BaCu3O4 (barium copper oxide) (Cmmm) by r²SCAN → volume 14.9 Å³/atom; vs measured: volume = 14.80 Å³/atom (diffraction)
Sr3Bi2Se6 (strontium bismuth selenide) (R-3m), uniaxial ε_[1-100] = -1.5%, ε⊥ = 0 by MACE-MPA-0+D3(BJ) (machine-learned potential) → energy relative to the unstrained cell 1.677 meV/atom, uniaxial stress, positive in tension -1.246 GPa
ordered Ga0.6Al0.4As0.2Sb0.8 (Imm2), uniaxial ε_[010] = +1.5%, ε⊥ = 0 by r²SCAN (remark: without LO-TO splitting) → highest zone-center phonon frequency 340 cm-1
YSi2TaO8 (I-4) by r²SCAN-L → calculated smallest direct gap 3.628 eV
intermetallic RuCu3 (Cmmm) by PET-MAD-S 1.6 (machine-learned potential) → lowest optical phonon at the zone centre (negative if imaginary) 84.84 cm⁻¹
K2TlInO4 (potassium thallium indium oxide) (P2/m) by DFT-LDA → mean electron effective mass 0.29 m_e
ZrTi2SiO8 (Cmmm) by GGA-PBEsol → elastic Debye temperature 772.2 K
ScIn2AlN4 (Amm2), at 15 GPa by r²SCANh → calculated band gap 2.65 eV
La2RuP (lanthanum ruthenium phosphide) (Amm2) by GGA-PBEsol → volume 22.9 Å³/atom
Cs2Rb3AgO2Te (Pmm2) by r²SCAN → density 4.015 g/cm³, mean distance to the nearest neighbour 2.697 Å, lattice constant a 5.677 Å, lattice constant b 5.826 Å, lattice constant c 9.876 Å, mean distance from Cs to its 2 nearest neighbours 2.930 Å
cadmium oxide (I4/m), uniaxial ε_[100] = +3.6%, ε⊥ = 0 by r²SCAN → lowest optical phonon at the zone centre (negative if imaginary) 45.52 cm⁻¹
ordered Ta2Mo0.5W0.5 (Cmmm) by EAM (force field) → transverse speed of sound in a polycrystal 2.291 km/s, elastic Debye temperature 296.5 K
B2NP (Pmc2_1), -2.4% biaxial strain parallel to (100) by r²SCAN → volume 8.3 Å³/atom
Ag2CoSnS4 (silver cobalt tin sulfide) (I-42m), -1.6% biaxial strain parallel to (100) by r²SCAN+rVV10 → calculated band gap 0.62 eV
CsCl-type RhIn, -0.8% biaxial strain parallel to (110) by HSE → lowest optical phonon at the zone centre (negative if imaginary) 170.8 cm⁻¹
LaCuSi3 (I4mm) by vdW-DF2 → volume 19.6 Å³/atom
intermetallic V2Ru3In (P4/mmm) by r²SCAN → lattice constant a 3.007 Å, lattice constant c 9.603 Å, density 9.946 g/cm³, mean distance to the nearest neighbour 2.590 Å, mean distance from In to its 14 nearest neighbours 2.972 Å
NbIr3 (Pm-3m), +0.75% biaxial strain in the (001) plane by AM05 → density of states within about 0.2 eV of the Fermi level 0.406 states/eV per atom, mean Fermi velocity 5.958 10⁵ m/s, energy relative to the unstrained cell 3.028 meV/atom, mean in-plane stress, positive in tension 4.499 GPa
Mg2ZnO3 (magnesium zinc oxide) (P4/nmm), +1.5% [100] uniaxial strain by GGA-PBEsol → lowest optical phonon at the zone centre (negative if imaginary) 110.8 cm⁻¹, mean lattice thermal conductivity at 300 K 12.58 W/(m K), lattice thermal conductivity across the c axis at 300 K 14.27 W/(m K), lattice thermal conductivity along the c axis at 300 K 9.195 W/(m K), mean lattice thermal conductivity at 300 K with a single isotope of each element 12.86 W/(m K)
intermetallic IrPt2Ag (Pmmm), cell parameters taken from IrPt2Cu by PBEsol+SOC → density of states within about 0.2 eV of the Fermi level 1.030 states/eV per atom
yttrium orthoaluminate (P2_1/m) by DFT-LDA (remark: doubtful) → hole mass (harmonic mean over directions) 1.952 m_e
CoAlF6 (cobalt aluminum fluoride) (R-3) by r²SCAN (remark: without LO-TO splitting) → highest zone-center phonon frequency 662 cm-1
Be2SSe (P-4m2) by HSE → calculated smallest direct gap 3.657 eV
ZnTlF3 (zinc thallium fluoride) (Pm-3m) by r²SCAN → highest zone-centre vibration of the computed cell 477.1 cm⁻¹